First-principles data

[LAK] fluorite TiO2 (Fm-3m): volume = 9.4 Å³/atom; vs experiment: TiO2 (P42/mnm): volume = 10.39 Å³/atom (300 K, diffraction)
[TPSS] scheelite HfGeO₄ (remark: doubtful: it includes the strain energy of another functional's geometry): energy of formation = -2.64 eV/atom
[PBEsol] Hf₂Nb₂TiC₅ (I4mm), at 8 GPa: lattice constant a = 3.149 Å, lattice constant c = 22.15 Å, density = 9.839 g/cm³, mean distance to the nearest neighbour = 2.180 Å, shortest distance from Nb to its first shell of neighbours = 2.115 Å, longest distance from Nb to its first shell of neighbours = 2.271 Å
[HSE06] TiSi₃O₈ (C2): calculated band gap = 6.26 eV
[r²SCAN] Cs2SnBr3I3 (R3m), +1% biaxial strain in the (11-20) plane: mean electron mass = 0.33 m_e
[LDA] HgZnS₂ (P3m1), -1.2% biaxial strain in the (0001) plane: lowest optical phonon at the zone centre (negative if imaginary) = 32.14 cm⁻¹
[PBEsol] GaAlNSb (R3m): density = 5.279 g/cm³, mean distance to the nearest neighbour = 2.119 Å, lattice constant a = 3.550 Å, lattice constant c = 20.10 Å, mean distance from the N site to its 4 nearest neighbours = 2.041 Å
[PET-MAD-S 1.6 (machine-learned potential)] BPO₄ (P1), -3% biaxial strain in the (001) plane: volume = 9.5 Å³/atom; vs experiment: unstrained BPO4 (P3121): volume = 9.48 Å³/atom (diffraction)
[MACE-MPA-0 (machine-learned potential)] WRe (Pm-3m): volume = 15.4 Å³/atom
[PBE+D3(BJ)] Ruddlesden–Popper Sr₃Co₂O₅Cl₂, +1.5% uniaxial strain along [110]: mean transverse strain = -0.388 %
[GFN1-xTB (tight binding)] willemite-II Si₃N₄, +0.8% uniaxial strain along [001] (remark: doubtful): hole mass (harmonic mean over directions) = 2.421 m_e
[Stillinger-Weber (force field)] Zn₅S₄Se (R3m), +0.5% uniaxial strain along [1-100]: energy relative to the unstrained cell = 0.116 meV/atom, uniaxial stress, positive in tension = 0.379 GPa
[PET-OMat-S (machine-learned potential)] LiAlS₂ (R3m) (remark: without LO-TO splitting): top optical phonon = 557 cm-1
[AM05] MnB₂ (P6/mmm), +0.75% biaxial strain in the (0001) plane: density of states within about 0.4 eV of the Fermi level = 0.276 states/eV per atom, largest spin moment on one atom = 2.187 μB; vs experiment: unstrained MnB2 (P6/mmm): ordered moment = 2.6 μB (powder, for Mn, neutron diffraction)
[PBE] Hg₂SeTe (R3m): lattice constant a = 4.571 Å, lattice constant c = 22.35 Å, density = 7.486 g/cm³, mean distance to the nearest neighbour = 2.754 Å, shortest distance from Se to its first shell of neighbours = 2.705 Å, longest distance from Se to its first shell of neighbours = 2.768 Å
[LDA] SnZnO₂ (P4mm): mean electron mass = 0.49 m_e